## NiO (R-3m)
DFT (LDA) results
theoretical band-gap energy: 0.4 eV
experiment: band gap 4.0 eV (powder, O K-edge x-ray emission and absorption)

## β-FeB, NM calculation
DFT-PBE results
average volume per atom: 8 Å³/atom
experiment: FeB (Pnma): volume 8.23 Å³/atom (300 K, diffraction)

## CrMnO4 (Cmmm), -2.25% uniaxial deformation along [100]
PET-OMat-S (machine-learned potential) results
energy relative to the unstrained structure: 6.283 meV/atom
uniaxial stress σ (positive in tension): -9.276 GPa

## PtNi3Si4 (Pm), -0.75% biaxial strain in the (001) plane
DFT-r2SCAN results
average volume per atom: 13 Å³/atom

## Ti5Al2C3 MAX phase, +1% uniaxial deformation along [0001]
PET-MAD-S 1.6 (machine-learned potential) results
average volume per atom: 13 Å³/atom

## Cs2CuNbSe4 (Fddd)
DFT-PBEsol results
average volume per atom: 33 Å³/atom
experiment: volume 33.39 Å³/atom (293 K, diffraction)

## MnRh2O4 (Fd-3m)
MACE-MPA-0 (machine-learned potential) results
average volume per atom: 12 Å³/atom

## Ga3P2As (P-3m1)
DFT-r2SCAN results
ΔHf: 0.0 eV atom⁻¹

## ordered Sn0.25Si0.75O2 (R3m), P = 2.5 GPa
DFT (LDA) results
cell length a: 5.370 Å
lattice constant c: 27.22 Å
theoretical density: 2.426 g/cm3
average nearest-neighbor distance ⟨dNN⟩: 1.617 Å
minimum first-shell distance around O: 1.573 Å
longest O–neighbour distance in the first coordination sphere: 1.625 Å

## Ge3C (P-4m2)
DFT-r2SCAN results
remark: doubtful: it includes the strain energy of another functional's geometry
ΔHf: 0.5 eV atom⁻¹

## ordered Zr0.5Ti0.5Nb2Si6 (P2)
DFT-r2SCAN results
theoretical band-gap energy: 0.0 eV

## SnSSe (P3m1), under biaxial strain of +2.4% in the (0001) plane
r²SCAN+D3(BJ) results
average volume per atom: 25 Å³/atom